DFT results

Compound, Space group, System, Theory, Remark, Result, measured
CsCuAs, C2/m, -0.5% biaxial strain in the (100) plane, HSE12s, -, calculated band gap 0.00 eV, -
MgCu2F12, P-4m2, -, r2SCAN+D3(BJ), -, length of lattice vector a 5.583 Å; lattice parameter c 6.092 Å; theoretical density 3.317 g/cc; average nearest-neighbor distance 1.808 Å; shortest Cu nearest-neighbour distance 1.740 Å; d_max from Cu to its first coordination shell 1.792 Å, -
tetragonal ordered Sr0.5Ca0.5Se2, P4/nbm, on the lattice of SrCaTe4, hybrid DFT (HSE06), -, calculated band gap 1.57 eV, -
tetragonal Ta6Mo, I4/mmm, at 3 GPa, DFT-PBEsol, -, cell volume per atom 17.1 A^3/atom, -
trigonal PoBiBr, P3m1, +3% uniaxial strain along [11-20], rev-vdW-DF2, -, cell volume per atom 36.1 A^3/atom, -
rhombohedral NiCu3Al3, R3m, -, DFT (r2SCAN), -, ΔE_f -0.18 eV/atom, -
orthorhombic ZnSiN2, Pna21, +4.5% shear strain between [001] and [100], MS-B86bl, -, reciprocal of the direction-averaged inverse hole effective mass 1.181 m0, -
In3GaP2As2, Cmm2, -, GW (G0W0@HSE06), -, calculated band gap 1.16 eV, -
monoclinic Ti7C2N5, C2/m, at 4 GPa, GFN1-xTB (tight binding), -, cell volume per atom 9.2 A^3/atom, -
Pd2Ge, P63/mmc, on the lattice of Pd2Sn, DFT (r2SCAN), -, "average nearest-neighbor distance 2.690 Å; ⟨d_NN⟩ (Ge site, 11-fold coordination) 2.853 Å", -
rock salt hafnium nitride, -, -, DFT-PBEsol, -, cell volume per atom 11.3 A^3/atom, volume = 11.53 Å³/atom (diffraction)
tetragonal MnV5Cr2, I4/mmm, on the lattice of TiV5Cr2, DFT (r2SCAN), doubtful, density of states N(E) averaged over approximately E_F ± 0.2 eV 1.148 states/eV per atom; spin polarisation near the Fermi level -10.69 %; largest atomic spin magnetic moment 2.148 Bohr magnetons, -
BaSnF6, Fm-3m, +1.6% biaxial strain in the (111) plane, hybrid DFT (HSE06), -, calculated direct band gap 8.102 eV; E_strain 0.839 meV per atom; mean biaxial stress (tension positive) 0.384 GPa, -
AgIn3N2Se2, P-4m2, -, hybrid DFT (HSE06), doubtful: it includes the strain energy of another functional's geometry, ΔE_f -0.14 eV/atom, -
hexagonal cobalt mononitride, P63mc, -, hybrid DFT (HSE06), -, calculated band gap 0.00 eV, -
cubic TaTi2, Fd-3m, -, MACE-MPA-0 (machine-learned potential), -, polycrystalline shear modulus in the Voigt-Reuss-Hill approximation 5.71 GPa; Young's modulus (Voigt–Reuss–Hill average) 16.85 GPa; elastic tensor component C11 131.8 GPa; elastic tensor component C12 97.99 GPa; elastic tensor component C44 2.18 GPa; Poisson's ratio (Hill) 0.474, -